DFT results

Formula & Symmetry & Method & Remark & Result & experimental value \\
\hline
SrHfBiN & P4/nmm & HSE06 & - & formation energy from the elements -1.0 eV atom⁻¹ & - \\
wurtzite LiBr & P63mc & PBE & - & G-modulus 7 GPa; tensile modulus 19 GPa & LiBr (NaCl structure, Fm-3m): Young's modulus = 37.67 GPa (polycrystal, 298 K, Voigt-Reuss-Hill average of single-crystal constants, from single-crystal elastic constants); LiBr (rock salt, Fm-3m): shear modulus = 15.06 GPa (295 K, Hill average of single-crystal elastic constants, ultrasonic pulse) \\
YNi2Ge2 & I4/mmm & PBE & - & magnetization M 0.0 μB/atom & - \\
cubic Hg$_3$Te$_2$I$_2$ & I2$_1$3, cubic & r²SCAN+rVV10 & - & volume per atom 36 Å3/atom & Hg3Te2I2 (C2/c): volume = 34.77 Å³/atom (diffraction) \\
cubic NiMnGe & F$\bar{4}$3m, cubic & PBEsol & - & formation energy from the elements -0.1 eV atom⁻¹ & - \\
Na3Fe4O8 & R-3m & r²SCAN+U & - & formation energy from the elements -1.7 eV atom⁻¹ & - \\
rhombohedral NdNaSe$_2$ & R$\bar{3}$m, rhombohedral & HSE06 & 4f levels left out & theoretical E$_g$^dir 3.29 eV & - \\
monoclinic WCoF$_6$ & C2, monoclinic & r²SCAN+U & - & volume per atom 13 Å3/atom & - \\